Computed values

We ran DFT-PBEsol on NaCl-type NaI and found that its lattice parameter a is 6.406 Å. In experiments on it, a = 6.475 Å (rock salt).

When VMo3N4 (space group P-3m1, no. 164) is calculated with DFT-PBEsol, the lattice parameter a is 2.812 Å and the unit-cell edge length c is 11.06 Å.

We ran DFT-PBEsol on a (311) thin film of Au (thickness: approx. 9 Å) and found that its lattice parameter a is 2.885 Å, its unit cell dimension b is 9.570 Å, its mean nearest-neighbor separation is 2.800 Å and its thickness between the outermost atoms is 7.089 Å.

We ran DFT-PBE on MgZn4SSe4 (space group Cm, no. 8) and found that its lattice parameter a is 7.010 Å, its unit cell dimension b is 4.047 Å and its unit-cell edge length c is 16.75 Å.

When rutile SnO2 is calculated with DFT-PBE, the lattice parameter a is 4.832 Å, the unit-cell edge length c is 3.243 Å, the crystallographic density D_x is 6.611 g cm⁻³, the mean nearest-neighbor separation is 2.092 Å and the mean bond length at the Sn site for 6-fold coordination is 2.093 Å. Measurements on it find a = 4.738, c = 3.187 Å (cassiterite) and a density of 6.9 g/cm³ (tetragonal).

When Pb substituting for Na in NaLi2F3 (space group P21/m) (1 in 4) is calculated with DFT-PBEsol, the lattice parameter a is 6.153 Å, the unit cell dimension b is 2.953 Å, the unit-cell edge length c is 7.786 Å, the mean dopant–neighbour distance over the 6 closest atoms is 2.678 Å and the relative change in mean atomic volume is 22.12 %.

When zinc-blende HgTe is calculated with DFT-PBE, the lattice parameter a is 6.652 Å, the crystallographic density D_x is 7.407 g cm⁻³, the mean nearest-neighbor separation is 2.880 Å and the mean bond length at the Te site for 4-fold coordination is 2.880 Å. Measurements on HgTe (F-43m) find a = 6.453 Å and a density of 8.17 g/cm³.

We ran DFT-PBEsol on Ta_W in tetragonal WSi2 (space group I4/mmm, no. 139) (1 in every 9 substituted) and found that its lattice parameter a is 3.209 Å, its unit-cell edge length c is 7.854 Å, its mean dopant–neighbour distance over the 10 closest atoms is 2.628 Å and its relative change in mean atomic volume is 0.780 %.

When B substituting for C in Nb2InC MAX phase (space group P63/mmc) (1 in 8) is calculated with DFT-r2SCAN, the lattice parameter a is 3.191 Å, the unit-cell edge length c is 14.43 Å, the mean dopant–neighbour distance over the 6 closest atoms is 2.221 Å and the relative change in mean atomic volume is 0.483 %.

When Pd substituting for Rh in RhCd2 (space group P4/mmm) (under -0.8% of biaxial strain in the (001) plane, 12.5% Pd) is calculated with DFT-PBEsol, the lattice parameter a is 4.480 Å, the unit-cell edge length c is 3.019 Å, the mean dopant–neighbour distance over the 10 closest atoms is 2.778 Å and the relative change in mean atomic volume is 0.075 %.

We ran DFT-PBE on Ga substituting for Zn in ZnS (space group P3m1) (1 in 18) and found that its lattice parameter a is 3.864 Å, its unit-cell edge length c is 6.337 Å, its mean dopant–neighbour distance over the 4 closest atoms is 2.487 Å and its relative change in mean atomic volume is 1.389 %.

We ran PBE+D3(BJ) on O substituting for N in AlBNP (space group P-6m2) (1 in 12) and found that its lattice parameter a is 3.161 Å, its unit-cell edge length c is 6.386 Å, its mean dopant–neighbour distance over the 3 closest atoms is 1.864 Å and its relative change in mean atomic volume is -1.763 %.

We ran PBE+D3(BJ) on Si_As (site 3 of 8) in As4P (space group Cm, no. 8) (1 in every 24 substituted) and found that its lattice parameter a is 13.39 Å, its unit cell dimension b is 3.701 Å, its unit-cell edge length c is 9.158 Å, its mean dopant–neighbour distance over the 3 closest atoms is 2.460 Å and its relative change in mean atomic volume is -1.299 %.

When TaTiW2 (space group P2/m, no. 10) is calculated with DFT-PBEsol, the lattice parameter a is 2.773 Å, the unit cell dimension b is 4.475 Å, the unit-cell edge length c is 5.263 Å and the β (conventional cell) is 99.66 °.

When Zn substituting for In (next to 1 As and 3 P) in In2Ga4P3As3 (space group P1) (1 in 6) is calculated with DFT-r2SCAN, the lattice parameter a is 6.942 Å, the unit cell dimension b is 6.934 Å, the unit-cell edge length c is 6.953 Å, the mean dopant–neighbour distance over the 4 closest atoms is 2.427 Å and the relative change in mean atomic volume is -1.489 %.

We ran DFT-PBE on FeSi-type RuGe and found that its lattice parameter a is 4.888 Å, its crystallographic density D_x is 9.877 g cm⁻³, its mean nearest-neighbor separation is 2.469 Å and its shortest nearest-neighbor distance is 2.469 Å. When it is measured, a = 4.846 Å (FeSi type, x-ray diffraction).

When Sn_Bi (next to 6 Se) in Bi2Sb2Se3Te3 (space group Cm, no. 8) (1 in every 6 substituted) is calculated with PBE+D3(BJ), the lattice parameter a is 7.241 Å, the unit cell dimension b is 4.199 Å, the unit-cell edge length c is 19.57 Å, the mean dopant–neighbour distance over the 6 closest atoms is 2.933 Å and the relative change in mean atomic volume is -0.972 %.

We ran DFT-PBEsol on TiNiGe (space group Pnma, no. 62) and found that its lattice parameter a is 6.179 Å, its unit cell dimension b is 3.701 Å and its unit-cell edge length c is 7.074 Å. In experiments on it, a = 6.244, b = 3.747, c = 7.147 Å (powder, experimental cell quoted from ICSD 53862, on the paper's own axes).

We ran DFT-PBE on Ga6P3As2Sb (space group P3m1, no. 156) and found that its lattice parameter a is 4.033 Å and its unit-cell edge length c is 19.81 Å.

When Mg substituting for Sb (next to 3 S and 3 Te) in GeSb2S2Te2 (space group R3m) (1 in 8) is calculated with rev-vdW-DF2, the lattice parameter a is 4.046 Å, the unit-cell edge length c is 38.57 Å, the mean dopant–neighbour distance over the 6 closest atoms is 2.819 Å and the relative change in mean atomic volume is -2.006 %.

When an isolated sheet of BiBr3 is calculated with DFT-PBEsol, the lattice parameter a is 7.213 Å, the mean nearest-neighbor separation is 2.868 Å, the thickness between the outermost atoms is 3.332 Å and the mean bond length at the Bi site for 6-fold coordination is 2.868 Å.

We ran DFT-PBEsol on Li_Mg in Mg3Sc (space group Pm-3m, no. 221) (1 in every 24 substituted) and found that its lattice parameter a is 4.476 Å, its mean dopant–neighbour distance over the 12 closest atoms is 3.156 Å and its relative change in mean atomic volume is -0.274 %.

When Cd_Al (site 2 of 3) in InAl3O6 (space group R3, no. 146) (1 in every 12 substituted) is calculated with DFT-PBEsol, the lattice parameter a is 5.007 Å, the unit-cell edge length c is 13.56 Å, the mean dopant–neighbour distance over the 6 closest atoms is 2.202 Å and the relative change in mean atomic volume is 3.616 %.

We ran DFT-PBE on Ga substituting for Si (site 5 of 7) in SnSi7C8 (space group R3m) (14.3% Ga) and found that its lattice parameter a is 3.167 Å, its unit-cell edge length c is 63.31 Å, its mean dopant–neighbour distance over the 4 closest atoms is 2.007 Å and its relative change in mean atomic volume is 2.426 %.

When Cd2HgZnTe4 (space group I-4, no. 82) is calculated with DFT-PBE, the lattice parameter a is 6.524 Å and the unit-cell edge length c is 13.00 Å.

We ran DFT-PBEsol on Se_S in ZrSiS (space group Cmme, no. 67) (+1.6% biaxial strain in the (110) plane, 1/8 doping) and found that its lattice parameter a is 4.968 Å, its unit cell dimension b is 5.050 Å, its unit-cell edge length c is 8.170 Å, its mean dopant–neighbour distance over the 5 closest atoms is 2.745 Å and its relative change in mean atomic volume is 0.443 %.

When half-Heusler ScPtSb (space group F-43m, no. 216) is calculated with DFT-PBE, the lattice parameter a is 6.391 Å. Experimentally, it has a = 6.312 Å (powder).

When MgHgGeSe4 (space group C2, no. 5) is calculated with DFT-PBE, the lattice parameter a is 8.222 Å, the unit cell dimension b is 11.41 Å, the unit-cell edge length c is 5.815 Å, the crystallographic density D_x is 5.277 g cm⁻³, the mean nearest-neighbor separation is 2.483 Å and the mean bond length at the Hg site for 4-fold coordination is 2.728 Å.

We ran DFT-PBE on I_Te (next to 2 Mn and 2 Zn) in MnZn2Te3 (space group Cm, no. 8) (1 in every 18 substituted) and found that its lattice parameter a is 7.633 Å, its unit cell dimension b is 13.25 Å, its unit-cell edge length c is 4.372 Å, its mean dopant–neighbour distance over the 4 closest atoms is 2.904 Å and its relative change in mean atomic volume is 0.712 %.

When NaFeAs (space group P4/nmm, no. 129) is calculated with DFT-PBEsol, the lattice parameter a is 3.867 Å, the unit-cell edge length c is 6.847 Å, the crystallographic density D_x is 4.987 g cm⁻³, the mean nearest-neighbor separation is 2.526 Å and the shortest nearest-neighbor distance is 2.313 Å. When it is measured, a = 3.949, c = 7.04 Å (anti-PbFCl structure, Na-deficient).

We ran r2SCAN+rVV10 on WSTe (space group P-6m2, no. 187) and found that its lattice parameter a is 3.341 Å and its unit-cell edge length c is 26.75 Å.

We ran DFT-r2SCAN on Au2Pb (space group I41/amd) (remark: doubtful: the k-mesh, or the interpolation on it, may be too coarse) and found that its lattice parameter a is 5.716 Å, its unit-cell edge length c is 7.960 Å and its mean nearest-neighbor separation is 2.994 Å.